Calculated properties

compound, space group, system, theory, result, experimental value
monoclinic Mg2HfO4, No. 12, -, GGA-PBEsol, onset of strong absorption (10 per μm) 5.069 eV; reflectance at 589 nm 10.09 %; refractive index at 589 nm 1.931; extinction coefficient at 589 nm 0.000; refractive index at 193 nm 2.363; extinction coefficient at 193 nm 1.052, -
monoclinic MgHg2S3, No. 8, Imm2 order, GGA-PBEsol, onset of strong absorption (10 per μm) 2.101 eV; reflectance at 589 nm 26.36 %; refractive index at 589 nm 3.028; extinction coefficient at 589 nm 0.471; refractive index at 193 nm 2.326; extinction coefficient at 193 nm 1.540, -
monoclinic Cd4HgO5, No. 12, +1.2% biaxial strain in the (001) plane, r²SCAN, "energy relative to the unstrained cell 1.915 meV/atom; mean in-plane stress, positive in tension 2.025 GPa", -
Co3Cu7, Cm, -, r²SCAN, magnetic moment 0.53 μB per atom, -
tetragonal BaAlTe2F, No. 123, on the lattice of BaScTe2F, PET-MAD-S 1.6 (machine-learned potential), elastic constant C44 29.21 GPa; Poisson's ratio (Hill average) 0.196; longitudinal speed of sound in a polycrystal 3.663 km/s; transverse speed of sound in a polycrystal 2.253 km/s; elastic Debye temperature 242.0 K, -
tetragonal Fe7Pd, No. 139, -, GGA-PBEsol, formation energy 0.06 eV per atom, -
trigonal Cu7Ag2, No. 162, +3% shear strain between [0001] and [1-100], EAM (force field), energy relative to the unstrained cell 1.497 meV/atom; shear stress 1.209 GPa, -
triclinic Pt8SeS7, No. 1, -1.6% uniaxial strain along [010], GGA-PBEsol, volume 17.1 Å³ per atom, -
tetragonal BaMgIn3, No. 119, at 2 GPa, PET-OMAD-S (machine-learned potential), volume 27.2 Å³ per atom, -
Al5PSb4, R3m, +0.5% biaxial strain in the (0001) plane, PET-MAD-S 1.6+D3(BJ) (machine-learned potential), "energy relative to the unstrained cell 0.549 meV/atom; mean in-plane stress, positive in tension 0.619 GPa", -
tetragonal Ba2AlBi5, No. 107, -, GGA-PBEsol, elastic constant C33 42.40 GPa; elastic constant C44 21.87 GPa; Poisson's ratio (Hill average) 0.307; longitudinal speed of sound in a polycrystal 2.601 km/s; transverse speed of sound in a polycrystal 1.373 km/s; elastic Debye temperature 143.8 K, -
monoclinic C5H4F2OS2, No. 15, +1.5% biaxial strain in the (100) plane, HSE06+D3, volume 13.5 Å³ per atom, -
orthorhombic Cu2CdSiS4, No. 31, at 7.5 GPa, HSE12, onset of strong absorption (10 per μm) 4.362 eV; reflectance at 589 nm 18.95 %; refractive index at 589 nm 2.542; extinction coefficient at 589 nm 0.000; refractive index at 193 nm 2.570; extinction coefficient at 193 nm 1.359, -
CdGa4Sb4Se, R3m, +0.8% biaxial strain in the (0001) plane, GW (G₀W₀@r2SCAN), calculated band gap 0.93 eV, -
cubic In6Al2O, No. 225, -, vdW-DF2, volume 28.8 Å³ per atom, -
TaRu3, Pm-3m, -, r²SCAN, volume 14.5 Å³ per atom, -
hexagonal SrHOF, No. 186, -, WC, calculated smallest direct gap 4.769 eV, -
rhombohedral Sn3Zn4S3Se4, No. 160, -, GGA-PBEsol, density 5.302 g/cm³; mean distance to the nearest neighbour 2.511 Å; lattice constant a 3.897 Å; lattice constant c 73.57 Å; mean distance from the Zn site to its 6 nearest neighbours 2.853 Å, -
LuTaN2O, P4mm, at 10 GPa, r²SCAN, bulk modulus 187 GPa, -
hexagonal UIrAl, No. 189, -, HSEsol, magnetic moment 0.72 μB per atom, "net moment 0.32 μB/atom (at a low temperature, by magnetisation measurements, on a single crystal)"
tetragonal Hf2Ir2Co2GaAl, No. 115, -2.4% biaxial strain in the (001) plane, GGA-PBEsol, strain normal to the (001) plane 5.013 %, -
tetragonal SrCaTi2O6, No. 121, on the lattice of SrCaHf2O6, r2SCAN+rVV10, calculated band gap 2.17 eV, -
YNbS4, I41/a, -, HSE, formation energy -1.36 eV per atom, -
tetragonal Ba2MgSe2F2, No. 115, -, GGA-PBEsol, formation energy -2.62 eV per atom, -
MnNi2, P21/m, +1.5% uniaxial strain along [100], PBEsol+DMFT, calculated band gap 0.00 eV, -
monoclinic Y5ScSb6, No. 12, +1.5% biaxial strain in the (001) plane, GGA-PBEsol, volume 28.3 Å³ per atom, -
ZrTi2SnS8, C2/m, -, PET-MAD-S 1.6 (machine-learned potential), shear modulus (Hill average) 29.47 GPa; Young's modulus (Hill average) 73.34 GPa; Poisson's ratio (Hill average) 0.244; longitudinal speed of sound in a polycrystal 4.955 km/s; transverse speed of sound in a polycrystal 2.881 km/s; elastic Debye temperature 340.1 K, -
trigonal In2Al2NAs3, No. 156, on the lattice of In2Ga2NAs3, GGA-PBEsol, reflectance at 589 nm 33.27 %; refractive index at 589 nm 3.652; extinction coefficient at 589 nm 0.498; refractive index at 193 nm 1.313; extinction coefficient at 193 nm 2.426, -
triclinic C10H4N2S2, No. 2, "+1% biaxial strain in the (010) plane, other dimensions held", LMBJ, calculated smallest direct gap 2.458 eV, -
ScNiZnAl, F-43m, -, r²SCAN, density of states within about 0.2 eV of the Fermi level 0.451 states/eV per atom; mean Fermi velocity 4.456 10⁵ m/s; shear modulus (Hill average) 53.72 GPa; Young's modulus (Hill average) 140.2 GPa; elastic constant C11 163.0 GPa; elastic constant C12 97.87 GPa, -
tetragonal Nb5Mo3, No. 123, at 10 GPa, r²SCAN, calculated band gap 0.00 eV, -
Ba2TlPCl2, P-6m2, -1.5% uniaxial strain along [1-100], GGA-PBEsol, "energy relative to the unstrained cell 0.786 meV/atom; uniaxial stress, positive in tension -0.438 GPa", -